Formula, Space group, Case, Theory, Remark, Result, lab value
Nb2CrFe, P4/mmm, -, DFT (PBEsol), -, net magnetization 0.07 μB/atom, -
HfZr2In, Fm-3m, -, DFT (PBE), -, lowest q = 0 optical phonon frequency ν_opt (minus sign if imaginary) 101.8 1/cm, -
NbZrCrN3, I4mm, (001)-plane biaxial strain: -0.5%, DFT (PBE), -, a 3.126 angstrom; unit-cell edge length c 13.24 angstrom; theoretical density 7.136 g/cm3; mean NN distance 2.091 angstrom; shortest Zr–neighbor distance in the first coordination shell 2.117 angstrom; longest center-to-vertex distance in the Zr coordination polyhedron 2.337 angstrom, -
boron phosphide, P63/mmc, -, GFN1-xTB (tight binding), -, V/N 15.7 Å³ per atom, BP (F-43m): volume 11.68 Å³/atom (diffraction)
ordered Zr0.5Ti0.5Cl4, P2, -, PET-OMAD-S+D3(BJ) (machine-learned potential), -, bulk modulus 15 GPa, -
CoPtNi2Si4, Pm, under uniaxial strain of +1% in the [001] direction, DFT (PBEsol), -, V/N 12.5 Å³ per atom, -
HgZnSe2, R-3m, -, DFT-LDA, doubtful: it includes the strain energy of another functional's geometry, E_f -0.22 eV/atom, -
ThBiSe, P4/nmm, -, AM05, -, density of electronic states g(E) within roughly 0.2 eV on either side of the Fermi level 0.496 states/eV per atom, -
Cd2ZnTe3, I-4m2, -, DFT (PBEsol), -, V/N 32.0 Å³ per atom, -
Sr3HfPb2O9, Cmmm, -, DFT (PBE), doubtful: it includes the strain energy of another functional's geometry, E_f -2.16 eV/atom, -
NaIrSi3, I4mm, -, SevenNet-0 (machine-learned potential), doubtful: it relaxed to a cell whose proportions differ from the given one's by over 8%, lowest q = 0 optical phonon frequency ν_opt (minus sign if imaginary) 80.31 1/cm, -
Ti2Ni2GeSi, P21/m, (010)-plane biaxial strain: +0.5%, DFT (PBEsol), -, V/N 13.2 Å³ per atom, -